Calculated properties

Within HISS, LuGeSi (Cmcm, orthorhombic) is found to have a volume of 19 Å³/atom.

Mg2PdAl (P4/mmm) (-3.6% uniaxial strain along [100], other dimensions held) was studied in WC, where its density of states within about 0.2 eV of the Fermi level equals 0.333 states/eV per atom and its mean Fermi velocity equals 9.151 10⁵ m/s.

Mg$_{2}$Zn$_{3}$Se$_{3}$Te$_{2}$ (Cm, monoclinic) was studied in PET-OMAD-S+D3(BJ) (machine-learned potential), where its bulk modulus equals 54 GPa.

Within HSE06 hybrid DFT, In6AlN3As4 (R3m) is found to have a density of states within about 0.4 eV of the Fermi level of 0.258 states/eV per atom.

Within DFT (PBEsol), PbSrPBr (R3m, rhombohedral) is found to have a volume of 30 Å³/atom.

Within r2SCAN+D3(BJ), C18H8N4O2 (C2/m) (+1% uniaxial strain along [100]) is found to have a computed smallest direct gap of 1.763 eV.

Within OFR2, Ba$_{3}$RuFe$_{2}$S$_{9}$ (P$\bar{3}$m1, trigonal) is found to have a net magnetic moment of 0.7 μB/atom.

β-MnO2 (P42/mnm) was studied in DFT-LDA, where its density of states within about 0.2 eV of the Fermi level equals 0.337 states/eV per atom and its largest spin moment on one atom equals 2.037 μB. Measurements on it find an ordered moment of 2.34 μB (rutile, for Mn, neutron scattering).

C4H8N10O8 (P-1) (at 6 GPa) was studied in r2SCAN+D3(BJ), where its volume equals 8 Å³/atom. In experiments on C4H8N10O8 (P-1) at ambient pressure, the volume is 9.79 Å³/atom (296 K, diffraction).

SiSn (P6$_{3}$mc, hexagonal) (+3% biaxial strain in the (0001) plane, other dimensions held) was studied in B3PW91, where its computed smallest direct gap equals 0.759 eV.

Within PET-OMAD-S (machine-learned potential), TiTa2Ge2 (P4/mbm) is found to have a formation energy of -0.5 eV/atom.

TiNbMoCu (Pmmm, orthorhombic) (+1% biaxial strain in the (001) plane) was studied in r2SCAN meta-GGA, where its density of states within about 0.4 eV of the Fermi level equals 0.844 states/eV per atom, its energy relative to the unstrained cell equals 2.281 meV/atom and its mean in-plane stress, positive in tension equals 2.490 GPa.

PtPd$_{6}$Hg (P4/mmm, tetragonal) was studied in PET-OMat-S (machine-learned potential), where its shear modulus (Hill average) equals 39.15 GPa, its Young's modulus (Hill average) equals 108.5 GPa, its elastic constant C11 equals 183.9 GPa, its elastic constant C12 equals 145.3 GPa, its elastic constant C13 equals 143.3 GPa and its elastic constant C33 equals 186.1 GPa.

Mn2CoPd (P4/mmm) was studied in DFT (PBEsol), where its formation energy equals 0.1 eV/atom.

Au3AgIn3Sb2 (I-4m2) (-2% biaxial strain in the (110) plane) was studied in r2SCAN meta-GGA, where its strain normal to the (110) plane equals 2.962 %.

Within SCAN, KNaNb$_{2}$S$_{6}$ (Pmm2, orthorhombic) (remark: doubtful: it relaxed to a cell whose proportions differ from the given one's by over 8%) is found to have a formation energy of -1.1 eV/atom.

In$_{2}$Ga$_{2}$PAs$_{3}$ (F$\bar{4}$3m, cubic) was studied in DFT-LDA (remark: doubtful: it includes the strain energy of another functional's geometry), where its energy relative to the Cmm2 order equals 10.43 meV/atom.

Within DFT (PBEsol), Co$_{2}$Pd$_{5}$Ni$_{5}$ (C2/m, monoclinic) is found to have a net magnetic moment of 0.7 μB/atom.

Within HSE06 hybrid DFT, KFeSe$_{2}$ (C2/c, monoclinic) is found to have a computed smallest direct gap of 2.221 eV and a largest spin moment on one atom of 3.623 μB. In experiments on it, the ordered moment is 3 μB (for Fe, moment perpendicular to chain).

Within r2SCAN meta-GGA, NbMo$_{2}$S$_{3}$Se$_{3}$ (P3m1, trigonal) (remark: doubtful: it includes the strain energy of another functional's geometry) is found to have a formation energy of -0.9 eV/atom.

Within DFT (PBEsol), MnFe$_{2}$Al$_{3}$ (P4/mmm, tetragonal) is found to have a formation energy of -0.3 eV/atom.

SrAl$_{2}$S$_{4}$ (strontium thioaluminate) (I422, tetragonal) was studied in HSE06 hybrid DFT, where its bulk modulus equals 37 GPa.

Within r2SCAN meta-GGA, In$_{5}$BP$_{4}$Sb$_{2}$ (Cm, monoclinic) is found to have a density of states within about 0.4 eV of the Fermi level of 0.079 states/eV per atom.

C$_{18}$H$_{10}$F$_{2}$N$_{2}$O$_{4}$ (P2$_{1}$/c, monoclinic) was studied in r2SCAN+D3(BJ) (remark: without LO-TO splitting), where its highest zone-center phonon frequency equals 3237 cm-1.